Computed values

1. La₂SrSe₂F₄ (I4/mmm, #139): r2SCAN hole effective mass (harmonic mean over directions) 0.568 m_e
2. polar orthorhombic ZrO₂: r2SCAN hole effective mass (harmonic mean over directions) 1.930 m_e
3. GaInZnSe₃Te (P1, #1), ε_[100] = +2.4%, uniaxial: PBEsol+D3(BJ) hole effective mass (harmonic mean over directions) 0.289 m_e
4. LaFCl2 (R3m): HSE06+D3 hole effective mass (harmonic mean over directions) 1.232 m_e
5. NbLi₇O₆ (R3, #146): LDA hole effective mass (harmonic mean over directions) 1.159 m_e
6. SnGeSc₄S₈ (R3m, #160), keeping the SnGeSc₄Se₈ lattice: r2SCAN hole effective mass (harmonic mean over directions) 1.265 m_e
7. CsBrCl₂ (P6₃/mmc, #194), (0001) biaxial strain, ε = +3%: TASK (remark: doubtful) hole effective mass (harmonic mean over directions) 2.870 m_e
8. C₃H₁₂AlN (R3m, #160): mBJ (remark: doubtful) hole effective mass (harmonic mean over directions) 7.112 m_e
9. rhombohedral In₂O₃, under +4.5% shear between [11̄00] and [112̄0]: HLE16 (remark: doubtful) hole effective mass (harmonic mean over directions) 1.955 m_e
10. WMo3Se8 (P-6m2), -1% biaxial strain in the (0001) plane: LDA hole effective mass (harmonic mean over directions) 1.158 m_e
11. C8H6Te2 (P21/c): HSE06+D3 (remark: doubtful) hole effective mass (harmonic mean over directions) 1.468 m_e
12. UO2Cl2 (R-3m): r2SCAN (remark: doubtful) hole effective mass (harmonic mean over directions) 2.377 m_e
13. C14H4S12 (P-1): LDA (remark: doubtful) hole effective mass (harmonic mean over directions) 1.429 m_e
14. CsIrS2 (R3m): PBEsol+SOC hole effective mass (harmonic mean over directions) 1.019 m_e
15. Bi₂OsLiO₆ (R3, #146): r2SCAN (remark: doubtful) hole effective mass (harmonic mean over directions) 2.618 m_e
16. Be₃MgS₃Se (Pmm2, #25): r2SCAN hole effective mass (harmonic mean over directions) 0.631 m_e, polycrystalline shear modulus in the Voigt-Reuss-Hill approximation 45.07 GPa, VRH Young's modulus 114.4 GPa, Poisson's ratio (Voigt–Reuss–Hill average) 0.269, longitudinal wave velocity of the polycrystalline aggregate 7.180 km s⁻¹
17. Zn₃Mg₄O₇ (R3m, #160): PBEsol hole effective mass (harmonic mean over directions) 1.198 m_e, energy relative to the R3̄m ordering with 14% unlike pairs -1.405 meV/atom
18. C24H28N2O4 (C2/c), at 1 GPa: r2SCAN+D3(BJ) hole effective mass (harmonic mean over directions) 3.377 m_e
19. MnCuO₂ (P1̄, #2), (001) biaxial strain, ε = -1%: r2SCAN hole effective mass (harmonic mean over directions) 2.047 m_e, highest spin magnetic moment among all atomic sites 3.685 Bohr magnetons, energy difference ΔE with respect to the unstrained lattice 1.815 meV/atom, avg. in-plane stress (+ = tension) -2.104 GPa [observed: unstrained MnCuO2 (triclinic low-temperature crednerite (C-1 setting), P-1): ordered moment 3.03 μB (for Mn, 4 K, neutron powder diffraction)]
20. brownmillerite In₂Sr₂O₅: PBEsol (remark: doubtful) hole effective mass (harmonic mean over directions) 0.731 m_e
21. Cu2HgSiSSe3 (Cm): mBJ hole effective mass (harmonic mean over directions) 0.453 m_e, median optical transition energy 4.275 eV
22. C₁₆H₈N₂ (P1̄, #2), 2 GPa: LDA hole effective mass (harmonic mean over directions) 2.302 m_e
23. Ag3Cd2SbO6 (C2/m): HSE06 (remark: doubtful) hole effective mass (harmonic mean over directions) 2.776 m_e
24. AgLi₂F₃ (P3̄m1, #164), 3 GPa: LAK (remark: doubtful: the cell isn't fully relaxed) hole effective mass (harmonic mean over directions) 2.803 m_e, median optical transition energy 10.87 eV
25. α-Mg₂C₃: r2SCAN (remark: doubtful) hole effective mass (harmonic mean over directions) 1.247 m_e
26. C₃₈H₅₂N₂O₂ (P1̄, #2): r2SCAN+D4 hole effective mass (harmonic mean over directions) 2.872 m_e
27. Al₅As₃Se₃ (Pmm2, #25): mBJ hole effective mass (harmonic mean over directions) 1.146 m_e
28. Na2LiRhH6 (P-3m1): PBEsol+SOC hole effective mass (harmonic mean over directions) 1.352 m_e
29. double perovskite InNaCs₂Cl₆: HSE06 (remark: doubtful) hole effective mass (harmonic mean over directions) 1.743 m_e
30. ScOI (C2/m, #12), -3% biaxial strain in (100), no Poisson relaxation: LDA hole effective mass (harmonic mean over directions) 0.656 m_e
31. HfLu₂SrO₆ (R3̄, #148), +2% biaxial strain in (0001), no Poisson relaxation: PBEsol (remark: doubtful) hole effective mass (harmonic mean over directions) 3.212 m_e
32. W₃Se₃S₂Te (Cm, #8): rev-vdW-DF2 hole effective mass (harmonic mean over directions) 0.877 m_e, median optical transition energy 3.850 eV